With r²SCAN, we obtain for a neutral Ti-on-Nb antisite defect (TiNb) (next to 1 Nb, 8 Ru, 1 Ta and 4 Ti) in TiTa2Nb3Ru6 (space group I4mm) (24-atom cell, from the pure elements) a formation energy of -1.2 eV.

Calculations on the (110) surface of MgHfIr2 (space group P4/mmm) (11.4 Å film) with GGA-PBEsol yield a work function of 4.6 eV.

With HSE, we obtain for Pb incorporated on the Al sublattice (Pb_Al) in V3Al2C (space group P4132) (1 in 8) a density of states within about 0.4 eV of the Fermi level of 0.380 states/eV per atom.

With r²SCAN, we obtain for V5S8 (space group C2/m) a largest spin moment on one atom of 1.928 μB. In the lab, it shows an ordered moment of 1.5 μB (for V, neutron diffraction).